Crystal & Space group & System & Functional & Remark & Result & measured \\
\hline
monoclinic WMoSe$_{4}$ & Cm & - & DFT-LDA & - & calculated smallest direct gap 1.301 eV & WMoSe4 (alloy, P63/mmc): smallest direct gap 1.56 eV (optical absorption at room temperature) \\
MnRh2Al3 & P4/mmm & +2% biaxial strain in the (110) plane & HSE06 hybrid DFT & - & density of states within about 0.2 eV of the Fermi level 0.268 states/eV per atom; spin polarisation near the Fermi level -43.66 %; largest spin moment on one atom 3.777 μB; energy relative to the unstrained cell 8.471 meV/atom; mean in-plane stress, positive in tension 4.444 GPa & - \\
orthorhombic Pb$_{2}$SnSeTe$_{2}$ & Imm2 & - & HSE06 hybrid DFT & - & calculated smallest direct gap 0.530 eV; hole mass (harmonic mean over directions) 0.092 m_e & - \\
rhombohedral Ga$_{3}$BP$_{4}$ & R3m & - & r2SCAN meta-GGA & without LO-TO splitting & highest zone-center phonon 724 cm-1 & - \\
hexagonal CsScS$_{2}$ & P6$_{3}$/mmc & - & PET-OMAD-S+D3(BJ) (machine-learned potential) & - & elastic constant C44 34.59 GPa; Poisson's ratio (Hill average) 0.247; longitudinal speed of sound in a polycrystal 4.899 km/s; transverse speed of sound in a polycrystal 2.839 km/s; elastic Debye temperature 326.4 K & - \\
MoAs2 & C2/m & - & PET-MAD-S 1.6 (machine-learned potential) & - & lowest optical phonon at the zone centre (negative if imaginary) 139.8 cm⁻¹ & - \\
tetragonal HfTaIn$_{4}$ & P4/mmm & +2% biaxial strain in the (001) plane, other dimensions held & MACE-MPA-0 (machine-learned potential) & - & energy relative to the unstrained cell 9.606 meV/atom; mean in-plane stress, positive in tension 3.230 GPa & - \\
cubic MgRhNiIn & F-43m & - & DFT (PBEsol) & - & density of states within about 0.2 eV of the Fermi level 0.555 states/eV per atom; mean Fermi velocity 4.524 10⁵ m/s & - \\
monoclinic Au$_{2}$Ge$_{2}$BiSb & Pm & - & r2SCAN meta-GGA & - & density of states within about 0.4 eV of the Fermi level 0.448 states/eV per atom; highest zone-centre vibration of the computed cell 150.2 cm⁻¹; energy of mixing from AuGeBi and AuGeSb in the P3m1 structure 4.898 meV/atom & - \\
rhombohedral CoPdNi$_{2}$ & R3m & - & HSE06 hybrid DFT & - & volume 12.8 Å³/atom & - \\
monoclinic AgGeSeS$_{2}$ & C2/m & +3% biaxial strain in the (001) plane, other dimensions held & HSE12s & - & calculated band gap 0.00 eV & - \\
Hg3Ga3TeSe2I3 & P31m & - & PBEsol+D4 & - & formation energy -0.43 eV/atom & - \\
tetragonal TaZnGaSi & I-4m2 & - & HSE06 hybrid DFT & - & calculated band gap 0.00 eV & - \\
monoclinic Na$_{2}$LaSbTe$_{4}$ & P2/m & - & r2SCAN meta-GGA & - & formation energy -1.09 eV/atom & - \\
orthorhombic HfMn$_{2}$Cu$_{2}$Zn & Imm2 & - & DFT (PBEsol) & - & volume 13.0 Å³/atom & - \\
Li3WO3F3 & R3 & - & DFT (PBEsol) & - & formation energy -2.61 eV/atom & - \\
In3SbAs2 & I-4m2 & - & DFT-LDA & - & volume 29.6 Å³/atom & - \\
tetragonal Rb$_{2}$ZnGeSe$_{4}$ & I-42m & -2% biaxial strain in the (100) plane & DD-RSH-CAM & - & calculated band gap 3.34 eV & - \\
orthorhombic niobium pentoxide & Pmmn & - & HSE06+BSE & - & binding energy of the lowest direct exciton 0.959 eV; refractive index at 589 nm with excitons 2.255 & Nb2O5 (B, C2/c): refractive index 2.64 (at 632.8 nm) \\
tetragonal Ca$_{2}$InGaN$_{2}$ & P4mm & at 3 GPa & r2SCAN meta-GGA & without LO-TO splitting & highest zone-center phonon 722 cm-1 & - \\
Mg2Hg2SeTe3 & P-4m2 & - & r2SCAN+rVV10 & - & formation energy -0.59 eV/atom & - \\
KNaGe2H6 & Pm & - & SG4 & - & electron effective mass 0.39 m_e & - \\
trigonal HfMoS$_{3}$Te & P3m1 & at 4 GPa & r2SCAN+D3(BJ) & - & volume 19.7 Å³/atom & - \\
rhombohedral AuIrS$_{2}$ & R-3m & - & r2SCAN meta-GGA & - & calculated band gap 1.27 eV & - \\